Simulation summary

monoclinic ordered WS$_{0.75}$Se$_{1.25}$ in Pm, #6, [010]–[001] shear strain: +3.6% by r²SCANh => computed lowest direct bandgap 1.813 eV
tetragonal Cl$_{4}$CuZn in P$\bar{4}$m2, #115, -2.25% (001) biaxial strain, out-of-plane dimension fixed by PBE+D3(BJ) => mean NN distance 2.254 Å, minimum distance from Cu to its nearest neighbors 2.236 Å, maximum distance from Cu to its first-shell neighbors 2.236 Å
tetragonal BiLiS$_{2}$ in P4/mmm, #123 by PBE => density 5.317 g/cm^3, mean NN distance 2.724 Å, unit-cell parameter a 4.006 Å, c-axis lattice parameter 5.449 Å, avg. NN distance at the Li site (6 neighbors) 2.797 Å
monoclinic LaNbO$_{4}$, +3% (001) biaxial strain by PBEsol => computed lowest direct bandgap 4.028 eV; vs experimental value: LaNbO4 (C2/c): optical gap = 4.35 eV (from a fit that allows for excitons, at an unstated temperature, by diffuse reflectance, on a powder)
TeSe in F-43m by revTPSS (remark: doubtful: it includes the strain energy of another functional's geometry) => energy difference ΔE with respect to the C2 phase 552.2 meV per atom
CoTiNi2Ge4 in Pm by PET-OMat-S (machine-learned potential) => lowest zone-center optical phonon frequency (negative if imaginary) 79.19 cm-1
orthorhombic AlAsGaP in Pmm2, #25, +1.2% (010) biaxial strain by r2SCAN => m$_{h}$* (harmonic average over directions) 0.245 m_e, strain energy 3.434 meV per atom, mean in-plane stress (negative in compression) 2.088 GPa
Ni2AuSn in Fm-3m by PW91 => electronic density of states near the Fermi level (within about 0.2 eV) 0.518 states/eV per atom, average Fermi velocity 6.816 10⁵ m/s
rhombohedral GaIn$_{6}$Sb$_{7}$ in R3m, #160, -1.6% (0001) biaxial strain by r2SCAN (remark: doubtful) => electronic density of states near the Fermi level (within about 0.4 eV) 0.030 states/eV per atom
wurtzite CuCl in P63mc by PBE (remark: without LO-TO splitting) => highest phonon wavenumber at q = 0 (without LO–TO splitting) 246 cm-1; vs experimental value: CuCl (F-43m): highest zone-centre phonon = 173 cm⁻¹ (single crystal, 80 K, Raman)
tetragonal CSi$_{9}$ in I$\bar{4}$, #82 by HSE03 => computed lowest direct bandgap 1.548 eV
rhombohedral AlLaO$_{6}$Sc$_{2}$ in R3, #146, fixed Sc$_{2}$InAlO$_{6}$ cell by r2SCAN => m$_{h}$* (harmonic average over directions) 1.763 m_e
monoclinic AlGaLi$_{2}$O$_{4}$ in C2/m, #12 by SevenNet-l3i5 (machine-learned potential) => lowest zone-center optical phonon frequency (negative if imaginary) 210.9 cm-1
wurtzite CdTe in P6$_{3}$mc, #186, -2% (0001) biaxial strain by HSE06@PBE => computed electronic band gap 1.28 eV; vs experimental value: CdTe (P63mc): band gap = 1.47 eV (film, UV-Vis absorption)
monoclinic GaNa$_{3}$O$_{3}$ in C2/m, #12 by MACE-MPA-0+D3(BJ) (machine-learned potential) => lowest zone-center optical phonon frequency (negative if imaginary) -34.76 cm-1
monoclinic MoS$_{2}$Se$_{6}$W$_{3}$ in Pm, #6 by rev-vdW-DF2 (remark: doubtful: it includes the strain energy of another functional's geometry) => enthalpy of formation -0.68 eV per atom
tetragonal CHfMoN in I$\bar{4}$m2, #119 by SevenNet-0 (machine-learned potential) => enthalpy of formation -0.78 eV per atom
orthorhombic AsGaInSb in Pmm2, #25 by PBE => V/N 29.9 Å³/atom
AlN, fixed GaN cell by PBEsol (remark: without LO-TO splitting) => highest phonon wavenumber at q = 0 (without LO–TO splitting) 650 cm-1; vs experimental value: AlN (F-43m): highest zone-centre phonon = 646 cm⁻¹ (film, infrared spectroscopic ellipsometry)
tetragonal Ag$_{2}$K$_{2}$SeTe in P4mm, #99, +1.6% uniaxial strain parallel to [001] by PBEsol => lowest zone-center optical phonon frequency (negative if imaginary) 21.13 cm-1
hexagonal LaPd$_{5}$ in P6/mmm, #191, +3% (0001) biaxial strain by WC => electronic density of states near the Fermi level (within about 0.2 eV) 0.830 states/eV per atom, strain energy 21.05 meV per atom, mean in-plane stress (negative in compression) 5.957 GPa
rhombohedral AlIn$_{5}$N$_{6}$ in R3, #146, -3.6% (0001) biaxial strain, out-of-plane dimension fixed by PET-OMAD-S (machine-learned potential) => strain energy 42.39 meV per atom, mean in-plane stress (negative in compression) -13.93 GPa
L12 MnNi$_{3}$ by LDA (VWN) (remark: doubtful) => average Fermi velocity 2.041 10⁵ m/s
tetragonal AsB$_{3}$P$_{2}$ in I$\bar{4}$m2, #119, -0.5% uniaxial strain parallel to [100] by MACE-MPA-0+D3(BJ) (machine-learned potential) => lowest zone-center optical phonon frequency (negative if imaginary) 192.2 cm-1